Computed values

We ran r²SCAN+U on MnSeO3 [P2_1/c] and found that its shear modulus of elasticity is 14.5 GPa, its Young's modulus (Y) is 38.3 GPa, its Poisson ratio (ν) is 0.33, its density ρ is 4.03 g/cm³, its bulk modulus B is 29.9 GPa and its universal anisotropy is 5.6.
We ran r2SCAN on LaMg2InGa [I4mm] and found that its shear modulus of elasticity is 40.2 GPa, its Young's modulus (Y) is 97.0 GPa, its Poisson ratio (ν) is 0.21, its density ρ is 5.00 g/cm³, its bulk modulus B is 55.0 GPa and its universal anisotropy is 0.20.
When Sr2InGaS5 [Cmc21] is calculated with r2SCAN, the shear modulus of elasticity is 21.5 GPa, the Young's modulus (Y) is 56.5 GPa, the Poisson ratio (ν) is 0.31, the density ρ is 4.10 g/cm³, the bulk modulus B is 48.6 GPa and the universal anisotropy is 3.6.
When ThCl4 [I4_1/amd] is calculated with r²SCAN+rVV10, the shear modulus of elasticity is 20.5 GPa, the Young's modulus (Y) is 52.6 GPa, the Poisson ratio (ν) is 0.28, the density ρ is 4.60 g/cm³, the bulk modulus B is 37.0 GPa and the universal anisotropy is 1.6. Experimentally, it has a density of 4.6 g/cm³ (ThCl4 type, body-centred tetragonal, X-ray density, X-ray diffraction).
We ran r²SCAN+rVV10 on CuSe2O5 [C2/c] and found that its shear modulus of elasticity is 18.7 GPa, its Young's modulus (Y) is 46.7 GPa, its Poisson ratio (ν) is 0.25, its density ρ is 4.62 g/cm³, its bulk modulus B is 29.9 GPa and its universal anisotropy is 1.5.
We ran r2SCAN on MnAlGe [Cm] and found that its shear modulus of elasticity is 67.5 GPa, its Young's modulus (Y) is 159 GPa, its Poisson ratio (ν) is 0.18, its density ρ is 6.02 g/cm³, its bulk modulus B is 80.4 GPa and its universal anisotropy is 1.2. Experimentally, MnAlGe (tetragonal, P4/nmm) has a density of 5.65 g/cm³.
We ran r²SCAN+rVV10 on La2GeAs [Cmcm] and found that its shear modulus of elasticity is 38.6 GPa, its Young's modulus (Y) is 97.6 GPa, its Poisson ratio (ν) is 0.26, its density ρ is 6.21 g/cm³, its bulk modulus B is 67.8 GPa and its universal anisotropy is 0.93.
We ran r2SCAN on Ag3MnSc3S8 [R-3m] and found that its shear modulus of elasticity is 14.7 GPa, its Young's modulus (Y) is 41.3 GPa, its Poisson ratio (ν) is 0.40, its density ρ is 4.23 g/cm³, its bulk modulus B is 68.2 GPa and its universal anisotropy is 13.
We ran r2SCAN on Sr3Ni4Zn4 [I-43m] and found that its shear modulus of elasticity is 30.5 GPa, its Young's modulus (Y) is 79.6 GPa, its Poisson ratio (ν) is 0.30, its density ρ is 5.92 g/cm³, its bulk modulus B is 67.9 GPa and its universal anisotropy is 0.00.
When Ca3MgGa2 [P4/mmm] is calculated with r2SCAN, the shear modulus of elasticity is 22.3 GPa, the Young's modulus (Y) is 55.0 GPa, the Poisson ratio (ν) is 0.24, the density ρ is 2.97 g/cm³, the bulk modulus B is 34.6 GPa and the universal anisotropy is 2.2.
We ran r2SCAN on Zr6RuGa2 [P-62m] and found that its shear modulus of elasticity is 52.3 GPa, its Young's modulus (Y) is 136 GPa, its Poisson ratio (ν) is 0.30, its density ρ is 7.17 g/cm³, its bulk modulus B is 114 GPa and its universal anisotropy is 0.05.
When Ca3Ni6PtB2 [R-3m] is calculated with r2SCAN, the shear modulus of elasticity is 61.8 GPa, the Young's modulus (Y) is 159 GPa, the Poisson ratio (ν) is 0.29, the density ρ is 7.01 g/cm³, the bulk modulus B is 123 GPa and the universal anisotropy is 0.20.
We ran r2SCAN on La2Pd3Zn6 [P-62m] and found that its shear modulus of elasticity is 20.5 GPa, its Young's modulus (Y) is 56.8 GPa, its Poisson ratio (ν) is 0.38, its density ρ is 7.83 g/cm³, its bulk modulus B is 82.0 GPa and its universal anisotropy is 0.04.
When YAgTe2 [P-42_1m] is calculated with r²SCAN+rVV10, the shear modulus of elasticity is 23.0 GPa, the Young's modulus (Y) is 59.4 GPa, the Poisson ratio (ν) is 0.29, the density ρ is 6.40 g/cm³, the bulk modulus B is 47.2 GPa and the universal anisotropy is 0.76. Experimentally, it has a density of 6.45 g/cm³ (tetragonal, AgGdTe2 type, X-ray).
We ran r2SCAN on La6Sn2CN [Fm-3m] and found that its shear modulus of elasticity is 44.1 GPa, its Young's modulus (Y) is 109 GPa, its Poisson ratio (ν) is 0.24, its density ρ is 6.61 g/cm³, its bulk modulus B is 70.5 GPa and its universal anisotropy is 0.09.
When AgBiS2 [R-3m] is calculated with r2SCAN, the shear modulus of elasticity is 18.5 GPa, the Young's modulus (Y) is 50.7 GPa, the Poisson ratio (ν) is 0.38, the density ρ is 7.11 g/cm³, the bulk modulus B is 66.7 GPa and the universal anisotropy is 0.69. In the lab, AgBiS2 (matildite, P-3m1) shows a density of 6.99 g/cm³ (calculated from cell, X-ray).
We ran r2SCAN on A-type Lu2O3 [P-3m1] and found that its shear modulus of elasticity is 49.5 GPa, its Young's modulus (Y) is 135 GPa, its Poisson ratio (ν) is 0.36, its density ρ is 10.4 g/cm³, its bulk modulus B is 162 GPa and its universal anisotropy is 9.6. When Lu2O3 (Ia-3) is measured, the Young's modulus is 204 GPa, the Poisson's ratio is 0.287 (polycrystal, 95.7% dense, 293 K, sonic resonance) and the bulk modulus is 139 GPa (293 K). When Lu2O3 (Mn2O3 type, Ia-3) is measured, the shear modulus is 69.31 GPa (polycrystal, 293 K, 96% dense, resonance). When Lu2O3 (cubic, Ia-3) is measured, the density is 9.41 g/cm³ (298 K).
We ran r2SCAN on antiperovskite Ti3InC [Pm-3m] and found that its shear modulus of elasticity is 98.3 GPa, its Young's modulus (Y) is 244 GPa, its Poisson ratio (ν) is 0.24, its density ρ is 5.93 g/cm³, its bulk modulus B is 157 GPa and its universal anisotropy is 0.08.
When MnPd6In [I4mm] is calculated with r2SCAN, the shear modulus of elasticity is 47.8 GPa, the Young's modulus (Y) is 130 GPa, the Poisson ratio (ν) is 0.36, the density ρ is 10.9 g/cm³, the bulk modulus B is 161 GPa and the universal anisotropy is 1.9.
We ran r2SCAN on KAgCO3 [Ibca] and found that its shear modulus of elasticity is 17.3 GPa, its Young's modulus (Y) is 45.3 GPa, its Poisson ratio (ν) is 0.31, its density ρ is 4.00 g/cm³, its bulk modulus B is 36.4 GPa and its universal anisotropy is 1.8. Experiment gives KAgCO3 (phase not stated) a density of 3.769 g/cm³.
We ran r²SCAN+U on BaVAs2O8 [P2_1/c] and found that its shear modulus of elasticity is 24.7 GPa, its Young's modulus (Y) is 63.4 GPa, its Poisson ratio (ν) is 0.28, its density ρ is 4.54 g/cm³, its bulk modulus B is 45.9 GPa and its universal anisotropy is 1.1.
When RhIr4 [I4/m] is calculated with r2SCAN, the shear modulus of elasticity is 224 GPa, the Young's modulus (Y) is 556 GPa, the Poisson ratio (ν) is 0.24, the density ρ is 20.5 g/cm³, the bulk modulus B is 361 GPa and the universal anisotropy is 0.18.
We ran r²SCAN+rVV10 on W7MoSe16 [P-6m2] and found that its shear modulus of elasticity is 37.6 GPa, its Young's modulus (Y) is 90.8 GPa, its Poisson ratio (ν) is 0.21, its density ρ is 8.86 g/cm³, its bulk modulus B is 38.9 GPa and its universal anisotropy is 4.4.
When CsC8 [P6/mmm] is calculated with r2SCAN, the shear modulus of elasticity is 68.1 GPa, the Young's modulus (Y) is 167 GPa, the Poisson ratio (ν) is 0.23, the density ρ is 2.96 g/cm³, the bulk modulus B is 46.8 GPa and the universal anisotropy is 71.
We ran r2SCAN on Ag4SiSe4 [Cm] and found that its shear modulus of elasticity is 13.3 GPa, its Young's modulus (Y) is 36.3 GPa, its Poisson ratio (ν) is 0.36, its density ρ is 6.27 g/cm³, its bulk modulus B is 43.8 GPa and its universal anisotropy is 0.24.
We ran r2SCAN on Ca2LaAg6 [P6/mmm] and found that its shear modulus of elasticity is 15.8 GPa, its Young's modulus (Y) is 42.9 GPa, its Poisson ratio (ν) is 0.36, its density ρ is 6.69 g/cm³, its bulk modulus B is 41.5 GPa and its universal anisotropy is 0.84.
When Sr2InTiS5 [Cmc2_1] is calculated with r2SCAN, the shear modulus of elasticity is 28.3 GPa, the Young's modulus (Y) is 71.1 GPa, the Poisson ratio (ν) is 0.26, the density ρ is 3.95 g/cm³, the bulk modulus B is 48.6 GPa and the universal anisotropy is 0.26.
When Ba2Rh2Zn3 [C2/m] is calculated with r2SCAN, the shear modulus of elasticity is 22.1 GPa, the Young's modulus (Y) is 59.1 GPa, the Poisson ratio (ν) is 0.34, the density ρ is 7.08 g/cm³, the bulk modulus B is 58.9 GPa and the universal anisotropy is 1.7.
When YCoNiP2 [I-4m2] is calculated with r2SCAN, the shear modulus of elasticity is 99.1 GPa, the Young's modulus (Y) is 244 GPa, the Poisson ratio (ν) is 0.23, the density ρ is 6.43 g/cm³, the bulk modulus B is 152 GPa and the universal anisotropy is 0.29.
When Ca2CrF6 [P2_1/c] is calculated with r²SCAN+U, the shear modulus of elasticity is 13.9 GPa, the Young's modulus (Y) is 37.2 GPa, the Poisson ratio (ν) is 0.34, the density ρ is 2.79 g/cm³, the bulk modulus B is 37.1 GPa and the universal anisotropy is 3.0.
We ran r²SCAN+rVV10 on Li4Ba3Sb4 [Immm] and found that its shear modulus of elasticity is 26.3 GPa, its Young's modulus (Y) is 63.1 GPa, its Poisson ratio (ν) is 0.20, its density ρ is 4.90 g/cm³, its bulk modulus B is 34.4 GPa and its universal anisotropy is 0.38.
We ran r2SCAN on Ti2NbFe [P4/mmm] and found that its shear modulus of elasticity is 53.8 GPa, its Young's modulus (Y) is 143 GPa, its Poisson ratio (ν) is 0.33, its density ρ is 6.60 g/cm³, its bulk modulus B is 137 GPa and its universal anisotropy is 0.81.